Calculated properties

| crystal | space group | system | functional | remark | result | measured |
|---|---|---|---|---|---|---|
| Ba2InSbSe5 | Cmc21 | - | PBE0@PBE | - | computed direct gap E$_{g}$,dir 2.619 eV | - |
| FeNi$_{3}$Si$_{2}$ | P$\bar{3}$m1 | at 6 GPa | MACE-MPA-0 (machine-learned potential) | - | mean atomic volume 10.6 Å³/atom | - |
| Ba2CaTi3O9 | Cmmm | +2.4% shear strain between [001] and [100] | DFT-r2SCAN | - | energy relative to the unstrained structure 2.696 meV/atom; shear stress 2.926 GPa | - |
| AgGaSSe | P3m1 | on the lattice of InGaSSe | PBE+D3(BJ) | - | average distance from each atom to its closest neighbor 2.435 Å; avg. NN distance at the Ag site (4 neighbors) 2.525 Å | - |
| Fe$_{3}$GeS$_{4}$O | P$\bar{6}$m2 | +2.4% biaxial strain in the (0001) plane | DFT-PBEsol | - | density of states within about 0.2 eV of the Fermi energy 1.000 states/eV per atom; degree of spin polarisation around E$_{F}$ -59.69 %; maximum local spin moment 3.248 μ_B | - |
| InYAlN$_{3}$ | Cm | - | DFT-PBE | - | mean atomic volume 14.7 Å³/atom | - |
| Sn$_{2}$GeC | P$\bar{4}$m2 | - | vdW-DF2 | - | lowest zone-center optical phonon frequency (negative if imaginary) 68.34 1/cm | - |
| CuI$_{2}$ | P4$_{2}$/nmc | - | rVV10 | - | mean atomic volume 32.7 Å³/atom | - |
| HfZr$_{2}$C$_{2}$N | P3m1 | - | PET-OMAD-S (machine-learned potential) | - | formation energy per atom -1.35 eV atom⁻¹ | - |
| CsLiSnN$_{2}$ | P$\bar{4}$m2 | - | GW (G0W0@PBE) | - | computed direct gap E$_{g}$,dir 1.423 eV | - |
| TiZrPTe2 | - | sheet | rSCAN | - | density of states within about 0.2 eV of the Fermi energy 0.398 states/eV per atom | - |
| TaNb$_{3}$As$_{2}$Bi$_{2}$ | Cm | -4.5% biaxial strain in the (010) plane | DFT-PBEsol | - | lattice parameter a 11.84 Å; cell length b 3.768 Å; c lattice constant 7.037 Å; D$_{calc}$ 11.32 g/cm³; average distance from each atom to its closest neighbor 2.630 Å; distance from tantalum to the closest atom in its first coordination shell 2.533 Å | - |
| Y$_{2}$AlBN$_{4}$ | Cm | at 5 GPa | DFT-r2SCAN | - | effective mass of electrons 0.41 m_e | - |
| 19H-SiC | P3m1 | - | HSE06@PBE | - | computed band-gap energy 2.91 eV | SiC (hexagonal, P63mc): band gap = 3.26 eV |
| Co$_{2}$Ni$_{2}$Al$_{3}$ | R$\bar{3}$m | +2.4% biaxial strain in the (0001) plane | MEAM (force field) | - | energy relative to the unstrained structure 6.409 meV/atom; average of the two in-plane principal stresses (tension taken as positive) 3.146 GPa | - |
| ordered AlSe$_{0.5}$S$_{0.5}$ | R3m | on the lattice of Ga2SeS | PBE+D3(BJ) | - | effective mass of electrons 0.43 m_e | - |
| CoZnO$_{2}$ | P3m1 | +1.5% biaxial strain in the (0001) plane | PET-OMat-S (machine-learned potential) | not the ground state | mean atomic volume 12.6 Å³/atom | - |
| Rb$_{2}$BaZnF$_{6}$ | P4/mmm | - | DFT-PBEsol | without LO-TO splitting | maximum zone-center phonon frequency (no LO-TO splitting) 567 1/cm | - |
| ordered Mg$_{0.5}$Zn$_{0.5}$O | P3m1 | - | DFT-r2SCAN | - | C$_{33}$ 180.5 GPa; C$_{44}$ 47.12 GPa; ν$_{VRH}$ 0.348; longitudinal wave velocity of the polycrystalline aggregate 6.811 km s⁻¹; polycrystalline transverse sound velocity 3.291 km s⁻¹; θ$_{D}$ from the mean sound velocity 483.6 K | - |
| Ni3Al | Fm-3m | - | DFT (LDA) | - | mean atomic volume 10.6 Å³/atom | - |
| VNCl | Cmmm | at 6 GPa | PBEsol+U | - | magnetization M 0.33 μ_B/atom | - |
| BaZrO$_{3}$ | I4/mcm | -1.5% uniaxial strain along [001] | DFT-r2SCAN | - | effective mass of electrons 0.51 m_e | - |
| Hf$_{2}$ZrSiO$_{8}$ | C222 | - | DFT-r2SCAN | - | formation energy per atom -3.50 eV atom⁻¹ | - |
| LaYSc$_{2}$O$_{6}$ | P4/mmm | - | DFT-PBEsol | - | computed direct gap E$_{g}$,dir 2.521 eV | - |
| ordered W$_{0.5}$Mo$_{0.5}$Te$_{2}$ | P$\bar{6}$m2 | +1% biaxial strain in the (0001) plane | SCAN | doubtful | harmonic mean of the directional hole effective masses 0.495 m_e | - |
| ZnS | P3m1 | - | DFT-PBE | - | effective mass of electrons 0.17 m_e | ZnS (phase not stated): electron mass = 0.27 m_e (300 K, zincblende and wurtzite not distinguished) |
| bcc Fe | Im-3m | at 6 GPa | RPBE | - | mean atomic volume 11.3 Å³/atom | Fe (Im-3m) at ambient pressure: volume = 11.78 Å³/atom (298 K, diffraction) |
| Hg$_{3}$SO$_{6}$ | P3$_{1}$21 | +1.2% biaxial strain in the (0001) plane | rev-vdW-DF2 | - | effective mass of electrons 0.34 m_e | - |
| AgAl$_{7}$ | P$\bar{6}$m2 | - | EAM (force field) | - | modulus of rigidity (Hill average) 25.80 GPa; E$_{VRH}$ 70.51 GPa; C$_{11}$ 138.6 GPa; C$_{12}$ 76.84 GPa; C$_{13}$ 57.24 GPa; C$_{33}$ 134.3 GPa | - |
| ordered Ta$_{1.5}$Nb$_{1.5}$Zn$_{2}$ | Amm2 | - | DFT-PBE | - | mean atomic volume 16.6 Å³/atom | - |
| ordered Hf$_{0.75}$Zr$_{0.25}$O$_{2}$ | I$\bar{4}$2m | - | DFT-PBE | - | effective mass of electrons 0.86 m_e | - |
| Ta$_{2}$NbN$_{3}$ | P$\bar{6}$ | - | DFT-PBEsol | - | formation energy per atom -1.37 eV atom⁻¹ | - |